Computed values

At the r2SCAN+D3(BJ) level, TiTe₂S in P2₁/m shows an electronic DOS in a window of about ±0.2 eV centered on the Fermi energy of 0.247 states/eV per atom.
At the DFT-HSE06 level, Cs₂SrMnBr₆ in Fm3̄m (remark: without LO-TO splitting) shows a highest phonon wavenumber at q = 0 (without LO–TO splitting) of 170 1/cm.
At the DFT-r2SCAN level, NbIr₂ in Cmcm shows an electron-phonon mass enhancement parameter λ of 0.584 and a mean free path of electrons at room temperature of 3.804 nm.
At the DFT-PBEsol level, L21 MnPd₂In shows an electronic DOS in a window of about ±0.2 eV centered on the Fermi energy of 0.474 states/eV per atom, an average Fermi velocity of 6.964 10⁵ m/s, a spin polarisation of the electronic states near the Fermi level of -22.04 % and a largest single-site spin moment (m_max) of 3.955 μ_B. Measurements on it find an ordered moment of 4.3 μB (powder, for Mn, neutron diffraction).
According to MS-PBEl, MgV2O6 in C2/m (-0.8% biaxial strain in the (001) plane) (remark: doubtful: this method may have relaxed the cell to another structure than the given one) has a calculated E_g of 2.94 eV.
At the HISS+SOC level, Ba₆MgZnSe₈ in R32 shows a calculated lowest direct bandgap of 2.851 eV, a VRH shear modulus G of 21.01 GPa, a Young's modulus (Voigt–Reuss–Hill average) of 53.24 GPa, an elastic stiffness coefficient c11 of 73.17 GPa, an elastic stiffness coefficient c12 of 24.71 GPa and an elastic stiffness coefficient c13 of 20.28 GPa.
According to DFT-r2SCAN, SrPb₃Te₄ in Cmmm (remark: doubtful) has a reciprocal of the direction-averaged inverse hole effective mass of 0.155 m₀.
According to DFT-r2SCAN, MgSi2 in R-3m (on the lattice of MgGe2) has a ρ(300 K) of 41.3 μΩ cm.
At the DFT-r2SCAN level, sodium fluorotitanate in P3̄1m shows an orientationally averaged electronic relative permittivity ε_r,∞ of 2.162, a n_∞ (orientational average) of 1.470 and a birefringence n_∥ − n_⊥ relative to the optic axis of 0.009. In experiments on Na2TiF6 (hexagonal, P321), the refractive index is 1.419 (at 589 nm, in the basal plane).
According to HSE12s, HfNb₂Mo in Immm has an electronic DOS in a window of about ±0.2 eV centered on the Fermi energy of 0.922 states/eV per atom and an average Fermi velocity of 4.652 10⁵ m/s.
At the DFT-r2SCAN level, HfZr₃Pd₆Ag₂ in I4mm shows an electronic DOS in a window of about ±0.4 eV centered on the Fermi energy of 0.396 states/eV per atom, a highest Γ-point phonon frequency of the simulation cell of 204.0 1/cm and a mixing enthalpy with respect to P4mm Hf₂Pd₃Ag and P4mm Zr₂Pd₃Ag of -0.507 meV atom⁻¹.
At the LAK level, Fr₂CsCuF₆ in Fm3̄m (same cell size and shape as Fr₂CsAgF₆) shows a net spin moment of 0.20 μ_B/atom.